Calculated properties

formula & space group & system & lab value & functional & remark & result \\
\hline
ordered InP$_{0.6}$Sb$_{0.4}$ & Cm, #8 & neutral P monovacancy (site 3 of 3), 30 atoms per supercell, pure elements as reference & - & PET-MAD-S 1.6 (machine-learned potential) & - & E$_f$ 2.73 eV \\
AgTaS$_3$ (silver tantalum sulfide) & Cmcm, #63 & (110) surface plane, film thickness 9.9 Å & - & PET-OMat-S (machine-learned potential) & - & E$_{surf}$ 0.71 J/m2 \\
ordered In$_{0.4}$Al$_{0.6}$As & Imm2, #44 & (100) surface plane, film thickness 4.1 Å & - & PBE0@PBE & - & valence band maximum below the vacuum level 6.19 eV \\
MgHgSeTe & R3m, #160 & neutral antisite Mg on the Te sublattice, 28 atoms per supercell, pure elements as reference & - & r²SCAN & doubtful & E$_f$ 1.42 eV \\
B8 MgTe & - & Bi substituting for Te, 1 out of 24 & - & rSCAN & - & total spin moment m$_s$ of the cell 1 μB; maximum site-projected spin moment 0.221 μB \\
L10 TiGa & P4/mmm, #123 & - & - & PW91 & - & calculated band gap 0.00 eV \\
trigonal Te & P3121 & - & volume 34.00 Å³/atom (diffraction) & r²SCAN+rVV10 & - & volume per atom 34.5 Å³ per atom \\
AlInGa4As6 & C222 & - & - & GGA-PBE & - & VRH shear modulus G 37.06 GPa; VRH-averaged elastic modulus E 92.09 GPa; frequency of the highest optical mode at Γ in the computed cell 349.0 cm⁻¹; excess enthalpy over a mechanical mixture of I-4m2 InGa$_2$As$_3$ and I-4m2 AlGa$_2$As$_3$ 0.702 meV atom⁻¹; ν$_{VRH}$ 0.242; H$_V$ (empirical estimate) 5.597 GPa \\
defect chalcopyrite CdGa$_2$Se$_4$ & - & Tl substituting for Cd, 1 out of 5 & - & PBE+D3 & doubtful: the moment doesn't fit the electron count, so bands are partly filled on this k-mesh & total spin moment m$_s$ of the cell 0.886 μB; maximum site-projected spin moment 0.181 μB \\
CsCl-type RuAl & - & In substituting for Al, 1 out of 16 & - & SevenNet-l3i5 (machine-learned potential) & - & ΔE$_{sub}$ 2.15 eV \\
In4GaAlP6 & Cm & - & - & PET-OMAD-S (machine-learned potential) & - & bulk modulus 70 GPa \\
bcc Ta & - & (110) surface plane, film thickness 11.6 Å & work function 4.8 eV (single crystal, (110) face, linear temperature fit extrapolated to 0 K, thermionic emission) & GGA-PBEsol & - & E$_{vac}$ − E$_F$ 4.85 eV \\
HfSSe & Cm, #8 & - & - & GGA-PBE & doubtful & electron band mass 0.53 m₀ \\
WMo2S3Se3 & Cm & sheet, 2 layers & - & HSE06@PBE & doubtful & valence band maximum below the vacuum level 5.50 eV \\
AgHgTeI & Pmma, #51 & - & - & PET-OMAD-S (machine-learned potential) & - & volume per atom 33.9 Å³ per atom \\
Ba2LaSbO6 & C2/m & (010) surface, 9.1 Å film & - & PBE0@PBE & - & EA 2.37 eV \\
BaCaW$_2$O$_8$ (barium calcium tungsten oxide) & C2, #5 & N substituting for O (site 2 of 2), 1 out of 16 & - & GGA-PBE & - & calculated maximum bandgap in the neighbourhood of the Fermi energy 2.690 eV; calculated HOMO-LUMO energy gap ΔE$_{HL}$ 0.678 eV \\
Nb2O5 & Pmmn & (010) surface, 19.3 Å film & bulk Nb2O5 (orthorhombic, Pbam): band gap 3.5 eV & HSE06@PBE & - & calculated smallest direct gap 3.840 eV \\
InGa$_7$Se$_5$S$_3$ & - & atomically thin sheet & - & HSE03 & - & valence band maximum below the vacuum level 6.34 eV \\
CuAl$_2$S$_4$ (copper aluminum sulfide) & - & Zn substituting for Al (4-fold site) in a sheet, 1 out of 8 & - & GGA-PBEsol & - & N(E) within ~0.4 eV of E$_F$ 0.353 states/eV per atom \\
ordered Al$_{0.25}$In$_{0.75}$N & P-43m, #215 & Zn substituting for Al, 1 out of 4 & - & r²SCAN & - & a-axis lattice constant 4.854 angstrom; average distance from the impurity site to the 4 nearest atoms 2.053 angstrom; relative change in volume per atom 1.079 % \\
Ge$_2$SiN$_4$ & I-42d, #122 & C substituting for N, 1 out of 16 & - & GGA-PBE & - & ΔE$_{sub}$ 2.39 eV \\
InGaScAl3N6 & Cm & - & - & GGA-PBEsol & doubtful: the cell and its end members may not have kept one structure & excess enthalpy over a mechanical mixture of Cm InGaAl$_4$N$_6$ and Cm InGaSc$_4$N$_6$ 19.29 meV atom⁻¹ \\
HfTiSi4 & Amm2 & - & - & PET-OMat-S (machine-learned potential) & - & E$_{form}$ -0.55 eV per atom \\
ZnHgSTe & R3m, #160 & (11-20) surface plane, film thickness 8.6 Å & - & PBE+D3 & doubtful: it includes the strain energy of another functional's geometry & E$_{surf}$ 0.45 J/m2 \\
manganite (HMnO$_2$) & - & F substituting for O (3-fold site), 1 out of 16 & - & r²SCAN & - & ΔE$_{sub}$ -0.33 eV \\
geversite (PtSb$_2$) & - & (001) surface plane, film thickness 13.1 Å & - & LDA & - & EA 4.79 eV \\
PdCo$_2$Si$_6$ (palladium cobalt silicide) & P-3m1, #164 & (10-11) surface plane, film thickness 12.4 Å & - & LDA & - & E$_{surf}$ 1.41 J/m2 \\
PtSeS & P2$_1$/c, #14 & - & - & TPSS & doubtful: it includes the strain energy of another functional's geometry & E$_{form}$ -0.17 eV per atom \\
ordered GeTe$_{0.5}$Se$_{0.5}$ & Pm, #6 & - & - & GGA-PBE & - & volume per atom 26.2 Å³ per atom \\
cubic diamond (C) & - & (110) surface plane, hydrogen-terminated film, 12.6 Å thick & - & GGA-PBE & - & valence band maximum below the vacuum level 3.03 eV \\
Bi$_3$SbSeSTe$_4$ & - & neutral antisite Sb on the Bi sublattice (next to 1 Se and 5 Te) in a sheet, 20-atom supercell & - & LDA & doubtful & EA 4.55 eV \\